tetragonal Mo2WPt12 (I4/m); r2SCAN; density of states within about 0.4 eV of the Fermi level: 0.834 states/eV per atom; energy of mixing from MoPt4 and WPt4 in the I4/m structure: -0.245 meV/atom
Mg3YScCo2 (C2/m); r2SCAN+rVV10; density of states within about 0.4 eV of the Fermi level: 0.732 states/eV per atom; energy of mixing from Mg3Y2Co2 and Mg3Sc2Co2 in the Cmmm structure: 14.36 meV/atom
Al4As3P (Pm-3m); SevenNet-0 (machine-learned potential); transverse speed of sound in a polycrystal: 3.076 km/s; elastic Debye temperature: 389.7 K
monoclinic MnCO3 (P2/c), C-site Sn, 1 in every 6 substituted; PBEsol (remark: not the ground state); substitution energy: 1.32 eV
cubic ZrCu2Ga (Fm-3m), Ga-site Al, 1 in every 8 substituted; HSE06; substitution energy: -0.17 eV
orthorhombic KCd2F5 (Immm), F-site Br (3-fold site), 1 in every 20 substituted; PBEsol; substitution energy: 2.59 eV
tetragonal BaAu2SnSb (I-4m2), neutral vacancy on the Sn sublattice, 25-atom supercell; r2SCAN; density of states within about 0.4 eV of the Fermi level: 0.369 states/eV per atom
TiTaMnIr, (110)-cut slab, ≈9 Å thick, Ir → Pt substitution at the outermost Ir sites; HISS; calculated band gap: 0.00 eV
monoclinic La5Ir2Zn5(100) slab (C2/m), 17.2 Å thick layer; MS-PBEl (remark: doubtful: it includes the strain energy of another functional's geometry); surface energy: 0.88 J/m2
rhombohedral SrIrCuZn(11-20) slab (R3m), 6.4 Å thick layer; r2SCAN+SOC; surface energy: 1.16 J/m2
PdPt3Te5Se3 (R3); PBEsol (remark: doubtful: differences from other cells or methods may come from unequal k-meshes, smearings or other settings); shear modulus (Hill average): 32.11 GPa; Young's modulus (Hill average): 87.69 GPa
CoCu7 (P21/m), (010) surface, 3.7 Å film; r2SCAN (remark: doubtful); work function: 4.38 eV
ScPt2Zn (P63/mmc); r2SCAN+SOC; density of states within about 0.2 eV of the Fermi level: 0.404 states/eV per atom
monoclinic SbS (Cm); LDA; calculated band gap: 0.00 eV
MgAg5Bi2Se8 (P-42m), middle pair; r2SCAN; shortest distance between the two Mg atoms: 6.117 Å
orthorhombic YNi4Al (Cmmm), neutral vacancy on the Y sublattice, 36-atom supercell, referenced to the pure elements; PBEsol; defect formation energy: 4.75 eV
hexagonal ScS (P6_3/mmc); r2SCAN; energy of formation: -2.10 eV/atom; vs measured: ScS (Fm-3m): formation enthalpy -413 kJ/mol (powder, 298 K, mass-loss Knudsen effusion)
orthorhombic BaSrCdAs2(110) slab (Cmc2_1), 8.7 Å thick layer; HSE06; mean distance to the nearest neighbour: 2.825 Å; distance between the film's outermost nuclei: 8.135 Å; shortest distance between two atoms: 2.610 Å
orthorhombic Pd2Ge3(001) slab (Pnma), 6.3 Å thick layer; r2SCAN+SOC (remark: doubtful: it includes the strain energy of another functional's geometry); surface energy: 1.02 J/m2
β-MoNi4; HSE06; volume: 11.2 Å³/atom; vs measured: volume 11.66 Å³/atom (diffraction)
Pd5Au4Ag2 (P-1), (010) surface, 14.5 Å film; r2SCAN+SOC; calculated band gap: 0.00 eV
orthorhombic LaZnAl (Imm2), neutral antisite Zn on the La sublattice (site 1 of 2), 24-atom supercell; r2SCAN+D3(BJ)-ATM (remark: doubtful: the average over energy may be far from the value at the Fermi level itself, and can even change the other way); density of states within about 0.4 eV of the Fermi level: 0.453 states/eV per atom
rhombohedral CuNbO3 (R-3); TASK (remark: doubtful); hole mass (harmonic mean over directions): 4.873 m_e
Ta3Te4 (P63/m), (0001) surface, 3.6 Å film; MACE-MPA-0 (machine-learned potential); surface energy: 0.39 J/m2